We ran AM05 on ordered Zr0.5Ti0.5O2 (space group I-4m2, #119) (biaxially strained by +4.5% in the (001) plane) and found that its calculated direct band gap is 2.377 eV. Measurements on unstrained Zr0.5Ti0.5O2 (alloy, Pbcn) find a band gap of 3.65 eV (diffuse reflectance at room temperature).
When Mg2CdZn3O6 (space group Pmmm, #47) ((001) in-plane biaxial strain of +1.6%, no out-of-plane cell relaxation) is calculated with PBE0@PBE, the calculated direct band gap is 3.574 eV.
When ordered Hf0.25Ti0.75O2 (space group Cmmm, #65) (uniaxially strained by +1.5% along [010]) is calculated with LDA, the calculated direct band gap is 2.047 eV.
We ran PBE+D3(BJ) on Cs2CuAsBr6 (space group Fm-3m, #225) and found that its calculated direct band gap is 1.138 eV.
We ran HSE06@PBE on ordered Hf0.5Zr0.5O2 (space group P-4m2, #115) (under an applied pressure of 12 GPa) and found that its calculated direct band gap is 6.494 eV.
When LiBiZr2Se6 (space group Pmm2, #25) is calculated with LDA, the calculated direct band gap is 0.837 eV.
We ran r²SCAN on CaCO3 (space group P321) and found that its calculated direct band gap is 5.923 eV.
When PbZnSSe (space group R3m, #160) (with the lattice vectors of PbCdSSe) is calculated with GLLB-SC, the calculated direct band gap is 2.491 eV.
When BAs (space group P63/mmc) is calculated with vdW-DF, the calculated direct band gap is 0.402 eV. Experimentally, BAs (zinc blende, F-43m) has a smallest direct gap of 4.12 eV (300 K, spectroscopic ellipsometry).
When ordered Cd0.5Zn0.5S0.5Se0.5 (space group P3m1, #156) is calculated with GW (G₀W₀@PBE), the calculated direct band gap is 1.535 eV. Measurements on Cd0.5Zn0.5S0.5Se0.5 (wurtzite, P63mc) find a band gap of 2.43 eV (film, 300 K, optical transmission).
When Zn3S2Se (space group P63mc, #186) is calculated with WC, the calculated direct band gap is 1.697 eV.
We ran GGA-PBE on spinel CdGa2O4 (space group Fd-3m) (+1% uniaxial strain along [110]) and found that its calculated direct band gap is 1.641 eV. In experiments on unstrained CdGa2O4 (Fd-3m), the band gap is 3.5 eV (powder, diffuse reflectance).